Formula & Symmetry & Case & Theory & Result & experiment \\
\hline
TlAgC2N2 & P4/mmm, tetragonal & - & r²SCAN & density 4.82 g/cm³; E_hull (compound itself excluded from the hull) 348 meV atom⁻¹; atomisation energy per atom 4.62 eV/atom & - \\
PaCsCl6 & P-31c, trigonal & - & r2SCAN+rVV10 & ΔHf -2.3 eV/atom & - \\
InKTe2 & I-4m2, tetragonal & - & r2SCAN+rVV10 & cell volume per atom 36 Å³/atom & InKTe2 (I4/mcm): volume 33.78 Å³/atom (296 K, diffraction) \\
Mo2FeCdO8 & P2, monoclinic & - & r2SCAN+U & theoretical smallest direct band-gap energy Eg,dir 1.27 eV & - \\
HfCs4Se4 & P4_2/nmc, tetragonal & non-spin-polarized & PBE & cell volume per atom 45 Å³/atom & - \\
RhPdSe2I2 & C2/m, monoclinic & - & r2SCAN+rVV10 & theoretical ΔE (lowest direct gap − fundamental gap, free-standing 1L) 0.11 eV; IP of the freestanding monolayer 5.38 eV; vacuum level offset ΔE_vac between the two sides of an isolated layer 0.00 eV; theoretical band gap shift of the free-standing single layer relative to the bulk 0.09 eV; net magnetic moment per unit area of a freestanding monolayer 0 μB per nm² & - \\
Be2TaHfB2 & P6_3/mmc, hexagonal & - & r²SCAN & net magnetization 0.0 μB/atom & - \\
calcium metatantalate & C2/c, monoclinic & - & r²SCAN & density 8.13 g/cm³; E_hull (compound itself excluded from the hull) 213 meV atom⁻¹; atomisation energy per atom 6.97 eV/atom & - \\
perovskite potassium vanadium trifluoride & - & transition: Néel & r2SCAN+U fit to orders, mean field & mean-field Néel temperature T_N from energy mapping 140 K & - \\
FeBaLiTe3 & Cmcm, orthorhombic & - & r²SCAN & density 5.23 g/cm³; E_hull (compound itself excluded from the hull) 54 meV atom⁻¹; atomisation energy per atom 3.52 eV/atom & - \\
TiFe6Zn2Ga4 & Immm & - & r²SCAN & cell volume per atom 14 Å³/atom & - \\
LiAlC2O6 & R-3, rhombohedral & - & r2SCAN+rVV10 & elastic shear modulus 64 GPa; tensile modulus 157 GPa & - \\
UHf4N5 & I4/m & - & r²SCAN & net magnetization 0.0 μB/atom & - \\
Mn2TeO6 & P2_12_12, orthorhombic & transition: Curie & r2SCAN+U fit to orders, mean field & mean-field Curie temperature from energy mapping 366 K & - \\
ZrLaBO5 & C2/c, monoclinic & - & PBE & cell volume per atom 12 Å³/atom & - \\
FeReB & Pnma, orthorhombic & - & PBE & ΔHf -0.3 eV/atom & - \\
Gd7O3N5 & Cm, monoclinic & - & PBE & net magnetization 0.5 μB/atom & - \\
carbon dioxide & R-3c, rhombohedral & - & HSE06 & theoretical VBM–CBM gap 7.8 eV & - \\
MnLi2O2 & P-3m1, trigonal & - & r²SCAN & density 3.69 g/cm³; E_hull (compound itself excluded from the hull) 39 meV atom⁻¹; atomisation energy per atom 4.34 eV/atom & - \\
GdTiSi & P4/nmm & - & r²SCAN & net magnetization 2.9 μB/atom & - \\
Tl2TeSe4 & Cmcm, orthorhombic & - & HSE06 & theoretical smallest direct band-gap energy Eg,dir 0.92 eV; theoretical band gap with SOC 0.72 eV & - \\
CuEuTeF & P4/nmm, tetragonal & - & HSE06 & theoretical VBM–CBM gap 2.2 eV & - \\
HfTaNbO7 & P1 & - & HSE06 with spin-orbit coupling & Eg,dir − Eg (HSE06+SOC) 0.14 eV; SOC-induced band gap narrowing (HSE06) 0.02 eV & - \\
BiNa2SbSe4 & P2/m, monoclinic & - & r2SCAN+rVV10 & theoretical VBM–CBM gap 1.1 eV & - \\
barium diselenide & C2/c, monoclinic & - & r2SCAN+rVV10 & bulk modulus B 35 GPa & - \\
LuRe2 & Fd-3m & (111) surface, another cut & r²SCAN & surface energy σ 2.6 J/m² & - \\
MnSi(BO3)2 & R-3 & - & r2SCAN+U & density 3.84 g/cm³ & - \\
Sn3Sr5 & I4/mcm, tetragonal & - & PBE & net magnetization 0.0 μB/atom & - \\
Al3BC & P63/mmc & - & r²SCAN & density 2.85 g/cm³; E_hull (compound itself excluded from the hull) -68 meV atom⁻¹; atomisation energy per atom 5.11 eV/atom & - \\
CoK2O2 & Pnma, orthorhombic & - & r2SCAN+rVV10 & density 3.04 g/cm³; atomisation energy per atom 3.81 eV/atom & - \\
RhMgGe & P4/nmm, tetragonal & - & r²SCAN & density 6.49 g/cm³; DOS at the Fermi level 0.41 per eV per atom & - \\
V4LiOF7 & P4mm, tetragonal & transition: Néel & r2SCAN+U fit to orders & mean-field Néel temperature T_N from energy mapping 550 K; θCW (fit to energies of magnetic configurations) -690 K; spin-wave bandwidth from exchange constants fitted to magnetic orderings 99 meV; spin-wave speed c from a spin model fitted to the energies of magnetic orderings 27.2 km/s & - \\